{"formula": "rhombohedral CuFe4Ni2", "sg": "R-3m", "xc": "GGA-PBE", "formation energy per atom [eV per atom]": 0.1}
{"formula": "β-Mo2N", "measured": "formation enthalpy = -81.89 kJ/mol (powder, 298 K, combustion calorimetry)", "xc": "GGA-PBEsol", "formation energy per atom [eV per atom]": -0.4}
{"formula": "hexagonal ReSe4W", "sg": "P-6m2", "xc": "GGA-PBE", "remark": "doubtful: it includes the strain energy of another functional's geometry", "formation energy per atom [eV per atom]": -0.3}
{"formula": "cubic Co2NiTe4", "sg": "Fd-3m", "xc": "DFT-LDA", "formation energy per atom [eV per atom]": -0.1}
{"formula": "trigonal SeSnTe", "sg": "P3m1", "xc": "rev-vdW-DF2", "formation energy per atom [eV per atom]": -0.2}
{"formula": "monoclinic CdHg2Se3", "sg": "Cm", "xc": "PET-OMAD-S (machine-learned potential)", "formation energy per atom [eV per atom]": -0.3}
{"formula": "orthorhombic TaW3", "sg": "Ama2", "xc": "GGA-PBE", "formation energy per atom [eV per atom]": 0.0}
{"formula": "hexagonal SW", "sg": "P-6m2", "xc": "GGA-PBEsol", "formation energy per atom [eV per atom]": 0.0}
{"formula": "monoclinic Pt3S2Se4", "sg": "Cm", "xc": "r²SCAN+rVV10", "remark": "doubtful: it includes the strain energy of another functional's geometry", "formation energy per atom [eV per atom]": -0.4}
{"formula": "orthorhombic Ge2NbTi", "sg": "Cmmm", "xc": "revPBE", "remark": "doubtful: it includes the strain energy of another functional's geometry", "formation energy per atom [eV per atom]": -0.3}
{"formula": "monoclinic AgNiPt2Si4", "sg": "Pm", "xc": "GGA-PBEsol", "remark": "doubtful: it includes the strain energy of another functional's geometry", "formation energy per atom [eV per atom]": -0.4}
{"formula": "Sr2NbSnO6", "sg": "I4/m", "xc": "MACE-MPA-0 (machine-learned potential)", "formation energy per atom [eV per atom]": -2.6}